Calculated properties

Task: estimate the r2SCAN result for TaMoN2 (space group P63/mmc, #194) ((10-10) biaxial strain, ε = +1.5%).
Answer: density of states within about 0.2 eV of the Fermi level 0.255 states/eV per atom, energy relative to the unstrained cell 11.60 meV/atom and mean in-plane stress, positive in tension 11.73 GPa

Q: What does PBE+D3(BJ) give for In4SeS3 (space group P3m1)?
A: The volume is 27 Å³/atom.

Task: estimate the r2SCAN result for La2Y2Lu2O9 (space group P3m1, #156) (uniaxial [0001] strain of -1.2%).
Answer: lattice constant a 3.738 Å, lattice constant c 17.50 Å, density 7.445 g/cm³, mean distance to the nearest neighbour 2.299 Å, shortest distance from La to its first shell of neighbours 2.277 Å and longest distance from La to its first shell of neighbours 2.693 Å

Q: What does LDA give for Mn5Si3 (space group P63/mcm, #193)?
A: The computed band gap is 0.0 eV.
Experiment gives it a band gap of 0 eV (metallic, no gap).

Task: estimate the PBE result for GeSiO4 (space group P21) (-3.6% biaxial strain in the (100) plane) (remark: doubtful).
Answer: mean distance to the nearest neighbour 1.685 Å, shortest distance from Ge to its first shell of neighbours 1.767 Å, longest distance from Ge to its first shell of neighbours 1.780 Å and strain normal to the (100) plane 0.680 %

Q: What does WC give for Cd3Al2Pb3C2 (space group P-6m2, #187) (external pressure of 3 GPa)?
A: The computed band gap is 0.0 eV.

Q: What does PBE give for high-temperature clinoenstatite (MgSiO3) (space group C2/c, #15) ((010) biaxial strain, ε = -0.5%)?
A: The energy relative to the unstrained cell is 0.489 meV/atom and the mean in-plane stress, positive in tension is -1.226 GPa.

Q: What does PBE give for ordered Cd0.5Zn0.5S (space group P-4m2, #115) (external pressure of 3 GPa)?
A: The mean electron effective mass is 0.16 m_e.

Task: estimate the PBE result for Pt3Cd3Sn2 (space group Pmm2, #25).
Answer: formation energy -0.2 eV/atom

Task: estimate the LDA result for PbZnSSe (space group Pmm2, #25).
Answer: volume 27 Å³/atom

Task: estimate the PBEsol result for Fe6CoNi5 (space group P4/mmm, #123).
Answer: density of states within about 0.4 eV of the Fermi level 0.839 states/eV per atom and largest spin moment on one atom 2.620 μB

Q: What does SevenNet-l3i5 (machine-learned potential) give for HfGeO4 (space group Cmmm, #65) ((001) biaxial strain, ε = +1.5%)?
A: The volume is 11 Å³/atom.
In the lab, unstrained HfGeO4 (I41/a) shows a volume of 10.34 Å³/atom (diffraction).

Task: estimate the PBEsol result for Pb3P2O8 (space group C2, #5).
Answer: volume 14 Å³/atom
Experimentally, Pb3P2O8 (C2/c) has a volume of 13.91 Å³/atom (298 K, diffraction).

Q: What does PBEsol give for Au3InBi (space group P2/m)?
A: The shortest distance from Au to its first shell of neighbours is 2.726 Å and the longest distance from Au to its first shell of neighbours is 3.566 Å.

Task: estimate the MACE-MPA-0 (machine-learned potential) result for Hf5TiN6 (space group P4/mmm, #123).
Answer: formation energy -1.8 eV/atom

Q: What does LDA give for Ga2InP2Sb (space group P3m1, #156)?
A: The bulk modulus is 68 GPa.